Calculated properties

DFT-PBEsol run on Mo2WTa3 (Amm2), neutral tantalum-on-molybdenum antisite (8-fold site), 24-atom cell, from the pure elements finished: defect formation energy = 0.18 eV
PBE0 run on KS (P-62m), bromine-on-sulfur substitution (site 2 of 2), 8.33% Br finished: theoretical widest gap near the Fermi level = 1.881 eV, theoretical gap between filled and empty levels = 1.323 eV
DFT-PBE run on HfFe2ZnO6 (R3), nitrogen-on-oxygen substitution (site 2 of 2), 1 in 24 finished: substitution energy = 3.70 eV
DFT-PBEsol run on gray tin (Sn) finished: bulk modulus = 42 GPa [measured: bulk modulus = 42.6 GPa (α (diamond cubic))]
MACE-MPA-0+D3(BJ) (machine-learned potential) run on vacancy-ordered double perovskite PtRb2I6, neutral iodine-on-platinum antisite, 36-atom cell, from the pure elements finished: defect formation energy = 1.61 eV
DFT-PBE run on PtPdGe2 (Pmn21), (010) surface, 5.8 Å film finished: density of states within about 0.2 eV of the Fermi level = 0.575 states/eV per atom
DFT-PBE run on rutile IrO2(110) surface, 6.4 Å film finished: mean distance to the nearest neighbour = 1.971 Å, distance between the film's outermost nuclei = 5.718 Å, shortest distance between two atoms = 1.947 Å
PBE+D3 run on GaInAsP (Pmc2_1) finished: energy of formation = -0.32 eV per atom
DFT-r2SCAN run on ordered PbS0.5Se0.5(100) surface (P4/nmm), 4.3 Å film finished: theoretical band gap = 1.92 eV [measured: bulk PbS0.5Se0.5 (alloy, Fm-3m): band gap = 0.33 eV (300 K)]
DFT-PBE run on PtSiS(001) surface (P2_13), 5.8 Å film finished: electron affinity = 4.63 eV
revPBE run on ordered Ge0.375Si0.625 (P3m1), phosphorus-on-germanium substitution (site 3 of 3), 1 in 12 finished: theoretical gap between filled and empty levels = 0.000 eV
DFT-r2SCAN run on ordered Sc0.5Ga0.5N(11-20) surface (P3m1), 6.7 Å film finished: theoretical band gap = 2.33 eV
DFT-r2SCAN run on GaSb(110) surface, 11.0 Å film finished: theoretical band gap = 0.68 eV [measured: bulk GaSb (zincblende, F-43m): band gap = 0.81 eV (4 K)]
PBE+D3 run on ordered Mg0.5Zn0.5Te (Pmn2_1), neutral zinc-on-tellurium antisite (next to 3 Mg and 1 Zn), 32-atom cell, from the pure elements (remark: doubtful: it includes the strain energy of another functional's geometry) finished: defect formation energy = 3.85 eV
DFT-PBEsol run on ordered Ga0.6Al0.4Sb(100) surface (Imm2), 8.7 Å film finished: electron affinity = 4.08 eV
AM05 run on cubic CdCsBr3 finished: volume = 34.4 Å³ per atom [measured: volume = 30.28 Å³/atom (diffraction)]
DFT-PBE run on InTi4C2Sb (P-6m2), neutral titanium-on-antimony antisite, 32-atom cell, from the pure elements finished: defect formation energy = 0.80 eV
GLLB-SC run on GaS (P-6m2), 2D sheet, 1 layer finished: hole mass (harmonic mean over directions) = 3.513 m_e
DFT-PBEsol run on D03 NiFe3 finished: lattice constant a = 5.620 Å, density = 8.463 g/cm³, mean distance to the nearest neighbour = 2.434 Å, shortest distance between two atoms = 2.434 Å
WC run on Ga2AlTiO6 (R3) finished: theoretical band gap = 0.00 eV
DFT-r2SCAN run on Cu2Ni (Immm), neutral missing copper atom, 27-atom cell finished: mean outward shift of the defect site's first shell of neighbours = -0.024 Å, largest shift of a host atom = 0.063 Å
rev-vdW-DF2 run on AlSe (C2/m), sheet, 4 layers finished: hole mass (harmonic mean over directions) = 0.890 m_e
DFT-PBE run on InAlO3 (R32), Zn substituting for Al, 1 in 8 finished: net spin moment of the cell = 1 μB, largest spin moment on one atom = 0.105 μB
optB88-vdW run on ordered Sc0.5In0.5N (P3m1) finished: theoretical smallest direct gap = 1.510 eV